DFT results

Task: estimate the DFT-PBE result for LaFe₃Si₂ (space group Imma).
Answer: mean atomic volume 14.8 A^3/atom

Q: What does DFT-PBE give for LaCuZnP2 (space group P21/c)?
A: The mean atomic volume is 19.4 A^3/atom.

Task: estimate the hybrid DFT (HSE06) result for Ba₂TcO₄ (space group I4/mmm).
Answer: mean atomic volume 15.4 A^3/atom

Q: What does r2SCAN+U+rVV10 give for Co₂CrBr₆ (space group Pnnm)?
A: The mean atomic volume is 24.5 A^3/atom.

In experiments on B2O3 (P3121), the volume is 9.05 Å³/atom (diffraction).
Q: What does hybrid DFT (HSE06) give for B₂O₃ (diboron trioxide) (space group I4̄2d)?
A: The mean atomic volume is 21.4 A^3/atom.

Task: estimate the rev-vdW-DF2 result for AsBrCl₄ (space group P4̄3m).
Answer: mean atomic volume 34.2 A^3/atom

Experimentally, NaV3(SO4)2(OH)6 (R-3m) has a volume of 9.90 Å³/atom (217 K, diffraction).
Task: estimate the r2SCAN+U result for sodium vanadium jarosite (NaV₃(SO₄)₂(OH)₆).
Answer: mean atomic volume 9.9 A^3/atom

Task: estimate the r2SCAN+rVV10 result for BaY₂Mo₂O₃N₄ (space group I4/mmm).
Answer: mean atomic volume 13.0 A^3/atom

Experimentally, NaZn4Sb3 (P63/mmc) has a volume of 24.94 Å³/atom (295 K, diffraction).
Task: estimate the r2SCAN+rVV10 result for NaZn₄Sb₃ (space group R3̄m).
Answer: mean atomic volume 24.1 A^3/atom

Task: estimate the DFT-PBE result for BaSiO₃ (barium metasilicate) (space group Pnma).
Answer: mean atomic volume 16.6 A^3/atom

When Li2B2S5 (Cmcm) is measured, the volume is 19.45 Å³/atom (diffraction).
Q: What does DFT-PBEsol give for Li₂B₂S₅ (space group Cmcm)?
A: The mean atomic volume is 19.2 A^3/atom.

Q: What does r2SCAN+rVV10 give for CsThPaSe5 (space group Amm2)?
A: The mean atomic volume is 34.4 A^3/atom.

Q: What does DFT (r2SCAN) give for Ba2CoNbO6 (space group R-3m)?
A: The mean atomic volume is 13.3 A^3/atom.

Task: estimate the r2SCAN+U result for FeVF6 (space group Fm-3m).
Answer: mean atomic volume 14.4 A^3/atom

Q: What does DFT (r2SCAN) give for Fe₉Co₁₆Al₇ (space group Fm3̄m)?
A: The mean atomic volume is 11.3 A^3/atom.

Q: What does r2SCAN+rVV10 give for Tl2Cu2SiSe4 (space group Ibam)?
A: The mean atomic volume is 23.1 A^3/atom.